Formula	Space group	System	Functional	Remark	Energy of formation [eV/atom]	experimental value
Mg5HgS3Te3	P3m1, No. 156	-	PET-MAD-S 1.6 (machine-learned potential)	-	-1.09	-
Li2LaGa	Fm-3m	-	r2SCAN	-	-0.31	-
WMoS3Te	P21/m, No. 11	-	rVV10	-	-0.70	-
Hg3SnS2Te2	P4/mmm, No. 123	-	PET-OMat-S (machine-learned potential)	-	-0.05	-
WPBr	P-6m2, No. 187	-	LDA	-	-0.05	-
Zn2TeSe	P-6m2, No. 187	-	PBEsol	-	-0.25	-
GaGe3	Fm-3m, No. 225	-	revPBE	doubtful: it includes the strain energy of another functional's geometry	0.28	-
MgZnO2	Pm, No. 6	-	PBEsol	doubtful: it includes the strain energy of another functional's geometry	-2.05	-
SiRu	R-3m, No. 166	-	SevenNet-0 (machine-learned potential)	-	-0.56	SiRu (phase not stated): formation enthalpy = -67 kJ/mol (298 K)
Ga3AlB2N6	P-6m2, No. 187	-	LDA	doubtful: it includes the strain energy of another functional's geometry	-0.04	-
Ti2CN	Pmmm, No. 47	Pmmm configuration	AM05	doubtful: it includes the strain energy of another functional's geometry	-1.37	-
Ti3C2Sn MAX phase	P63/mmc, No. 194	-	PBEsol	-	-0.89	-
ZnSnO3	P2/c, No. 13	-	r2SCAN	-	-1.58	-
AgGaS2	Pmn21, No. 31	-	LAK	doubtful: it includes the strain energy of another functional's geometry	-0.63	AgGaS2 (I-42d): formation enthalpy = -302.8 kJ/mol, or -0.7846 eV/atom (298 K, EMF)
TiC	P63mc, No. 186	-	PBEsol	-	-0.49	TiC (Fm-3m): formation enthalpy = -184.1 kJ/mol, or -0.954 eV/atom (298.15 K, oxygen bomb calorimetry)
cubic K2SnBr6	-	-	PBE	-	-1.27	K2SnBr6 (P21/c): formation enthalpy = -1214 kJ/mol (at 298 K, by solution calorimetry)
Hf3SnO8	Fmm2, No. 42	-	PBE	doubtful: it includes the strain energy of another functional's geometry	-2.93	-
TaNbVC2	R3m, No. 160	-	PBE	-	-0.56	-
InGaS2	P-6m2	-	LDA	-	-0.69	-
MgCd3Zn2Te6	P3m1, No. 156	-	SevenNet-l3i5+D3(BJ) (machine-learned potential)	-	-0.43	-
TiNbRu4Al2	P4/mmm	-	PBEsol	doubtful: it includes the strain energy of another functional's geometry	-0.70	-
GaAlO3	R-3, No. 148	R-3 site ordering, fraction of unlike pairs = 38%	SevenNet-0 (machine-learned potential)	-	-2.45	-
IrCo3Si4	Pm, No. 6	-	r2SCAN	doubtful: it includes the strain energy of another functional's geometry	-0.50	-
InGaO2	P63/mmc, No. 194	-	rev-vdW-DF2	-	-1.59	-